Computed values

* VWO₅ (Pmn2₁), spins antiparallel between neighbouring (001) planes: PBE total magnetic moment per atom 0.0 μB/atom
* L12 FeNi3 (Pm-3m), +1.5% uniaxial strain along [001], other dimensions held: PBEsol total magnetic moment per atom 1.2 μB/atom [expt.: unstrained FeNi3 (Pm-3m): saturation moment per atom 1.183 μB (magnetic induction)]
* Fe₄Co₃Ni (Cmmm), uniaxial strain ∥ [010]: +1.5%, transverse dimensions constant: PBEsol total magnetic moment per atom 2.2 μB/atom
* Na₂CrV₃O₈ (P1): PBE+U total magnetic moment per atom 0.0 μB/atom
* Hf₂CoNi₃Si₄ (C222), biaxially strained by -2.25% in the (100) plane: WC total magnetic moment per atom 0.1 μB/atom
* V₃Te₄ (C2/m): PW91 total magnetic moment per atom 0.3 μB/atom
* CrMoN₃F₃ (Cm): MS2 total magnetic moment per atom 0.1 μB/atom
* K₂MnS₂ (Ibam), uniaxial strain ε = +1.6% along [100]: PBEsol total magnetic moment per atom 1.0 μB/atom
* ZrTi₂Cr₂N₅ (R3m), uniaxial strain ∥ [0001]: +3%, transverse dimensions constant: PBE total magnetic moment per atom 0.5 μB/atom
* Cd₂Mn₂SeTe₃ (Cm): PBEsol total magnetic moment per atom 1.2 μB/atom
* MgGeFe₄O₈ (F4̄3m), spins antiparallel between neighbouring (001) planes: PBEsol total magnetic moment per atom 0.0 μB/atom
* ZrCrN₂ (P6̄m2): PBE (remark: doubtful) total magnetic moment per atom 0.5 μB/atom
* V3S4Se2 (P-3m1): HSE06 total magnetic moment per atom 0.4 μB/atom
* AsVSe4 (P-6m2): PBE+D3(BJ) total magnetic moment per atom 0.2 μB/atom
* AuTlMn3O8 (Cm): PBE total magnetic moment per atom 0.7 μB/atom
* PtPdNi₂ (R3m): PBE total magnetic moment per atom 0.5 μB/atom
* CuAu-type NiPt: RPBE total magnetic moment per atom 0.6 μB/atom [expt.: Ni0.5Pt0.5 (alloy, Fm-3m): saturation moment per atom 0.22 μB (average moment per atom)]
* CuMnP (P4/nmm), uniaxial strain ε = -1.2% along [100]: WC total magnetic moment per atom 0.0 μB/atom
* RbCuAlN₂ (P4̄m2): PBE total magnetic moment per atom 0.1 μB/atom
* V3WO8 (Cmmm), on the lattice of Nb3WO8: r²SCAN total magnetic moment per atom 0.4 μB/atom
* V₂RhB₂ (Pnnm): PBE total magnetic moment per atom 0.0 μB/atom
* NiWO4 (P2/c), +1% uniaxial strain along [100]: B3LYP (remark: not the ground state) total magnetic moment per atom 0.3 μB/atom
* CaCoNiAs₂ (I4̄m2): LAK total magnetic moment per atom 0.4 μB/atom
* ZrMn₆Al₃As₃ (P6̄m2), biaxially strained by +3% in the (0001) plane: PBE total magnetic moment per atom 0.9 μB/atom
* copper sulfate (CuSO₄) (F4̄3m): PBE total magnetic moment per atom 0.2 μB/atom
* K2LaV2O7 (P21/m): PBE+U total magnetic moment per atom 0.1 μB/atom
* B2 MnZn, biaxially strained by -3.6% in the (001) plane: PBE total magnetic moment per atom 0.0 μB/atom
* barium vanadium sulfide (BaVS₃) (P6₃/mmc), [0001]–[11̄00] shear strain: +4.5%: PBEsol total magnetic moment per atom 0.1 μB/atom
* Fe5CoTe6 (P-3m1): PBE total magnetic moment per atom 0.9 μB/atom
* VPtSSe₃ (P3m1), biaxially strained by -1.5% in the (0001) plane: PBE total magnetic moment per atom 0.2 μB/atom
* Y₅Co₁₅C₄ (P4/mmm): PBE total magnetic moment per atom 0.2 μB/atom
* VTeO₃F (P2₁/m): PBE+U total magnetic moment per atom 0.0 μB/atom